| formula | symmetry | system | functional | volume [Å³ per atom] | experiment |
|---|---|---|---|---|---|
| PbGeBiAs | R3m | (10-10) biaxial strain, ε = -1.5% | DFT-LDA | 26.6 | - |
| NaCl-type BaS | - | - | PET-OMAD-S (machine-learned potential) | 31.9 | volume 32.58 Å³/atom (diffraction) |